Task: estimate the optB88-vdW result for CrB-type VB (under biaxial strain of +2.4% in the (100) plane, other dimensions fixed).
Answer: density of states within about 0.2 eV of the Fermi energy 0.344 states/eV per atom, mean Fermi speed 3.705 10⁵ m/s, energy difference ΔE with respect to the unstrained lattice 21.40 meV atom⁻¹ and average in-plane stress (tensile positive) 14.77 GPa

Q: What does BEEF-vdW give for Nb4InZnC2 (P-6m2, #187)?
A: The E_form is -0.43 eV atom⁻¹.

Task: estimate the DFT (LDA) result for RbScTe2 (P63/mmc).
Answer: lowest optical phonon frequency at Γ (imaginary shown as negative) 34.96 1/cm

Task: estimate the SOGGA result for BaMgAu2 (R-3m).
Answer: lowest optical phonon frequency at Γ (imaginary shown as negative) 69.27 1/cm

Task: estimate the DFT (r2SCAN) result for FrKCl2 (R-3m, #166).
Answer: a 4.698 Å, unit cell dimension c 23.77 Å, ρ_calc 3.651 g/cc and average nearest-neighbor distance ⟨d_NN⟩ 3.286 Å

Q: What does rev-vdW-DF2+SOC give for Sn2MnTe4 (C2/m, #12)?
A: The net magnetic moment μ is 0.55 Bohr magnetons per atom.

Task: estimate the DFT (PBEsol) result for Ge7S3Se4 (R3m, #160).
Answer: lowest optical phonon frequency at Γ (imaginary shown as negative) 36.72 1/cm, orientation-averaged phonon thermal conductivity at room temperature 1.652 W/mK, κ_L perpendicular to c at room temperature 1.783 W/mK, c-axis phonon thermal conductivity κ_ph at room temperature 1.390 W/mK and lattice thermal conductivity (κ_xx + κ_yy + κ_zz)/3 at room temperature with one isotope per element 1.662 W/mK

Q: What does DFT (r2SCAN) give for Ru2Al3 (I4/mmm, #139)?
A: The phonon contribution to the basal-plane electrical resistivity at room temperature is 6.404 uOhm cm, the c-axis electron-phonon resistivity at room temperature is 21.68 uOhm cm, the electron-phonon coupling constant λ is 0.166 and the electron MFP at room temperature is 22.34 nm.

Q: What does WC give for TiHf2B6 (P6/mmm, #191)?
A: The density of states within about 0.2 eV of the Fermi energy is 0.119 states/eV per atom.

Q: What does hybrid DFT (HSE06) give for BaCu2InSn (I-4m2, #119)?
A: The cell volume per atom is 24.2 Å3/atom.

Q: What does DFT (PBEsol) give for α-Co (P6_3/mmc, #194)?
A: The cell volume per atom is 10.4 Å3/atom.
Experiment gives Co (P63/mmc) a volume of 11.08 Å³/atom (diffraction).

Q: What does PET-MAD-S 1.6 (machine-learned potential) give for YRhH6 (R-3m, #166) (remark: without LO-TO splitting)?
A: The top zone-centre optical mode is 2092 1/cm.

Q: What does PET-OMAD-S (machine-learned potential) give for Li2TaNbO6 (R3, #146)?
A: The G_H is 77.57 GPa, the aggregate Young's modulus Y (VRH) is 191.3 GPa, the maximum phonon frequency at Γ (simulation cell) is 877.6 1/cm, the formation energy referenced to the R3c phases of LiNbO3 and LiTaO3 is 2.098 meV atom⁻¹, the ν_VRH is 0.233 and the polycrystalline longitudinal elastic wave velocity v_l is 6.062 km/s.

Q: What does M06-SX give for CaNi2Si (R-3m, #166)?
A: The density of states within about 0.2 eV of the Fermi energy is 0.345 states/eV per atom and the mean Fermi speed is 8.507 10⁵ m/s.

Q: What does DFT (LDA) give for Sn3Pb3Si4Ge2 (Cm, #8)?
A: The cell volume per atom is 27.0 Å3/atom.

Task: estimate the WC result for K2RhO2F (P-3m1, #164) (remark: doubtful: it includes the strain energy of another functional's geometry).
Answer: E_form -1.58 eV atom⁻¹